Computed values

With r²SCAN, we obtain for NaFeF3 [Cmcm, #63] (spins ferromagnetic) a net magnetic moment μ of 0.80 Bohr magnetons per atom.
Calculations on Li2MgMn3O8 [R-3m, #166] with LDA yield a net magnetic moment μ of 0.64 Bohr magnetons per atom. As measured, Li2MgMn3O8 (P4332) has a net moment of 0.643 μB/atom (roughly, at 1.8 K, by magnetisation measurements, on a polycrystal).
Calculations on CrNiSe2 [P-3m1] (+1.6% uniaxial strain along [1-100], other dimensions held) with HSEsol yield a net magnetic moment μ of 0.50 Bohr magnetons per atom.
Calculations on LiFeS2O8 [C2/m] (+1.5% biaxial strain in the (100) plane) with PBE yield a net magnetic moment μ of 0.42 Bohr magnetons per atom.